Simulation summary

1. FeCrCN (#156): DFT (PBE) unit-cell parameter a 3.314 angstrom, lattice constant c 4.060 angstrom, crystal density 5.757 g/cm3, average nearest-neighbor distance ⟨d_NN⟩ 1.913 angstrom, shortest N nearest-neighbour distance 1.913 angstrom, maximum first-shell bond length around nitrogen 2.033 angstrom
2. GaInAs2 (#156), biaxial ε_∥ = -0.75%, (11-20) plane: r2SCAN meta-GGA unit-cell parameter a 4.133 angstrom, lattice constant c 6.812 angstrom, crystal density 5.476 g/cm3, average nearest-neighbor distance ⟨d_NN⟩ 2.494 angstrom, shortest In nearest-neighbour distance 2.582 angstrom, maximum first-shell bond length around indium 2.633 angstrom
3. AlBNP (P-6m2), at 1 GPa: PBE+D3(BJ) unit-cell parameter a 3.155 angstrom, lattice constant c 6.684 angstrom, crystal density 2.386 g/cm3, average nearest-neighbor distance ⟨d_NN⟩ 1.821 angstrom
4. Ir9Gd4Ge5 (#166): PBE+U unit-cell parameter a 5.598 angstrom, lattice constant c 35.43 angstrom
5. MoW (#12), uniaxial strain ε = +1.5% along [010]: DFT (PBEsol) unit-cell parameter a 5.413 angstrom, b-axis length 18.02 angstrom, lattice constant c 2.713 angstrom, crystal density 14.89 g/cm3, average nearest-neighbor distance ⟨d_NN⟩ 2.706 angstrom, shortest W nearest-neighbour distance 2.707 angstrom
6. Hf3P2S3 (#189), biaxial ε_∥ = -1.5%, (0001) plane: DFT (PBE) unit-cell parameter a 6.999 angstrom, lattice constant c 3.595 angstrom, crystal density 7.550 g/cm3, average nearest-neighbor distance ⟨d_NN⟩ 2.542 angstrom, shortest Hf nearest-neighbour distance 2.459 angstrom, maximum first-shell bond length around hafnium 2.789 angstrom
7. Sn2LaCsO6 (#121): DFT (PBEsol) unit-cell parameter a 5.759 angstrom, lattice constant c 8.396 angstrom, crystal density 7.219 g/cm3, average nearest-neighbor distance ⟨d_NN⟩ 2.208 angstrom
8. 2H-gallium arsenide: DFT (PBEsol) unit-cell parameter a 3.991 angstrom, lattice constant c 6.578 angstrom, crystal density 5.293 g/cm3, average nearest-neighbor distance ⟨d_NN⟩ 2.449 angstrom [experiment: a = 3.989, c = 6.564 Å (powder); GaAs (cubic, F-43m): density = 5.3 g/cm³ (single crystal)]
9. CrTaS4 (P-6m2), at 1 GPa: rev-vdW-DF2 unit-cell parameter a 3.182 angstrom, lattice constant c 11.87 angstrom, crystal density 5.764 g/cm3, average nearest-neighbor distance ⟨d_NN⟩ 2.385 angstrom, shortest Cr nearest-neighbour distance 2.325 angstrom, maximum first-shell bond length around chromium 2.325 angstrom
10. SnWO5 (Pmc21), +1.6% biaxial strain in the (100) plane: DFT (PBE) unit-cell parameter a 3.771 angstrom, b-axis length 6.303 angstrom, lattice constant c 11.01 angstrom, crystal density 4.854 g/cm3, average nearest-neighbor distance ⟨d_NN⟩ 1.886 angstrom, shortest W nearest-neighbour distance 1.813 angstrom
11. KNaVO3 (C2/c): PBE+U unit-cell parameter a 5.827 angstrom, b-axis length 11.08 angstrom, lattice constant c 5.496 angstrom, angle between the a and c axes of the conventional cell 99.00 °
12. niobium phosphide (#109), uniaxial strain ε = -2% along [001]: DFT (PBEsol) unit-cell parameter a 3.337 angstrom, lattice constant c 11.06 angstrom, crystal density 6.684 g/cm3, average nearest-neighbor distance ⟨d_NN⟩ 2.506 angstrom, shortest Nb nearest-neighbour distance 2.506 angstrom, maximum first-shell bond length around niobium 2.523 angstrom [experiment: unstrained NbP (non-centrosymmetric tetragonal, I41md): a = 3.335, c = 11.379 Å (300 K, powder XRD); unstrained NbP (tetragonal, I41md): density = 6.5 g/cm³ (298 K)]
13. GeSi4C4Sn (#156), biaxial ε_∥ = +0.8%, (11-20) plane: DFT (PBE) unit-cell parameter a 3.323 angstrom, lattice constant c 14.30 angstrom, crystal density 4.297 g/cm3, average nearest-neighbor distance ⟨d_NN⟩ 1.972 angstrom, shortest Ge nearest-neighbour distance 2.317 angstrom, maximum first-shell bond length around germanium 2.442 angstrom
14. CsCl-type ZnTi: DFT (PBE) unit-cell parameter a 3.145 angstrom, crystal density 6.043 g/cm3, average nearest-neighbor distance ⟨d_NN⟩ 2.724 angstrom [experiment: a = 3.146 Å (B2 (CsCl type))]
15. NiFe2 (#164), biaxial ε_∥ = -1%, (0001) plane: DFT (PBE) unit-cell parameter a 2.496 angstrom, lattice constant c 6.306 angstrom, crystal density 8.314 g/cm3, average nearest-neighbor distance ⟨d_NN⟩ 2.496 angstrom, shortest Ni nearest-neighbour distance 2.496 angstrom, maximum first-shell bond length around nickel 2.522 angstrom
16. ZrTiSn2Se8 (P2/m): PBE+D3(BJ) unit-cell parameter a 5.918 angstrom, b-axis length 3.718 angstrom, lattice constant c 13.26 angstrom, crystal density 5.741 g/cm3, average nearest-neighbor distance ⟨d_NN⟩ 2.646 angstrom, angle between the a and c axes of the conventional cell 91.22 °